Computed values

| Formula | Space group | Case | Method | Remark | Result | experiment |
|---|---|---|---|---|---|---|
| VSn4S9Se | P3m1 | - | GGA-PBE | - | D(E) averaged from about 0.4 eV below to about 0.4 eV above EF 0.189 states/eV per atom; electron spin polarization in an energy window around EF 76.93 %; maximum site-projected spin moment 1.565 Bohr magnetons | - |
| InGaAsSb | R3m | - | r2SCAN+D3(BJ) | - | D(E) averaged from about 0.2 eV below to about 0.2 eV above EF 0.068 states/eV per atom | - |
| W3MoSe8 | P-6m2 | - | rVV10 | - | incompressibility 51 GPa | - |
| Al4NPAs2 | R3m | - | GGA-PBEsol | - | G_Hill 30.92 GPa; Young's modulus (Voigt–Reuss–Hill average) 82.99 GPa; single-crystal elastic constant C11 120.0 GPa; single-crystal elastic constant C12 78.69 GPa; single-crystal elastic constant C13 51.58 GPa; single-crystal elastic constant C33 188.0 GPa | - |
| AlAsO4 (aluminum orthoarsenate) | I-4 | -0.8% biaxial strain parallel to (001) | r²SCAN | - | calculated bandgap 5.1 eV | - |
| GeCO4 | P2 | - | GGA-PBEsol | - | average electron effective mass 0.62 m0 | - |
| fcc elemental ruthenium | - | - | r²SCAN | - | incompressibility 333 GPa | Ru (P63/mmc): bulk modulus = 314 GPa (single crystal, 295 K) |
| SiGe | P3m1 | (0001) biaxial strain, ε∥ = +1.6%, ε⊥ = 0 | GGA-PBE | without LO-TO splitting | maximum zone-center phonon frequency (no LO-TO splitting) 453 cm^-1 | Si0.5Ge0.5 (diamond-type random alloy, Fd-3m): highest zone-centre phonon = 490 cm⁻¹ (film, 300 K, Raman scattering) |
| TiZr2NbN4 | Cmmm | with the lattice vectors of HfZr2NbN4 | GGA-PBEsol | - | D(E) averaged from about 0.2 eV below to about 0.2 eV above EF 0.438 states/eV per atom | - |
| spinel magnesium scandium sulfide | - | -3% biaxial strain parallel to (001) | GGA-PBE | - | calculated bandgap 1.4 eV | unstrained MgSc2S4 (Fd-3m): band gap = 3.0 eV (powder, 300 K, optical) |
| hcp elemental potassium | P6_3/mmc | - | MACE-MPA-0 (machine-learned potential) | - | volume 77 Å3/atom | K (Im-3m): volume = 72.23 Å³/atom (78 K, diffraction) |
| spinel cadmium selenochromite | - | - | DFT-LDA | doubtful: the gap is so narrow that the bands may be inverted | hole effective mass (harmonic mean over directions) 1.845 m0 | - |
| rock-salt TiN | Fm-3m | - | r²SCAN | without LO-TO splitting | maximum zone-center phonon frequency (no LO-TO splitting) 520 cm^-1 | - |
| rock-salt barium monotelluride | - | - | HSEsol | - | calculated bandgap 2.2 eV | - |
| TiMoCo | Ima2 | - | GGA-PBEsol | - | volume 14 Å3/atom | - |
| NbSiC2 | P3m1 | 8 GPa | GGA-PBEsol | doubtful: the average over energy may be far from the value at the Fermi level itself, and can even change the other way | D(E) averaged from about 0.4 eV below to about 0.4 eV above EF 0.259 states/eV per atom | - |
| Ge7Si3 | R3m | +3% uniaxial strain along [0001] | GGA-PBE | - | average transverse strain -0.395 % | - |
| Nb2WMoS8 | P-6m2 | +1% uniaxial strain along [11-20] | GFN1-xTB (tight binding) | doubtful: it relaxed to a cell whose proportions differ from the given one's by over 8% | volume 17 Å3/atom | - |
| Sr2RuSnO6 | I4/m | +1.6% [001] uniaxial strain, lateral dimensions fixed | GGA-PBE | - | magnetization M 0.2 μB per atom | - |
| Sr2HfTiO6 | P4/mmm | -0.5% biaxial strain in the (100) plane | GGA-PBEsol | - | E(ε) − E(0) 0.818 meV/atom; direction-averaged in-plane stress σip (positive for tension) -1.820 GPa | - |
| NbC (columbium carbide) | P6_3mc | - | r²SCAN | - | D(E) averaged from about 0.4 eV below to about 0.4 eV above EF 0.483 states/eV per atom | - |
| Ni2In3 | P-3m1 | -1% biaxial strain parallel to (0001) | GGA-PBE | - | ε⊥ (normal to the (0001) plane) 0.615 % | - |
| AuCuCd2Pb2 | F222 | ε_[001] = +1.5%, uniaxial | PET-OMAD-S (machine-learned potential) | - | E(ε) − E(0) 0.539 meV/atom; σ (uniaxial, tension positive) 0.547 GPa | - |
| GaN | P63/mmc | - | DFT-LDA | without LO-TO splitting | maximum zone-center phonon frequency (no LO-TO splitting) 617 cm^-1 | GaN (F-43m): highest zone-centre phonon = 552 cm⁻¹ |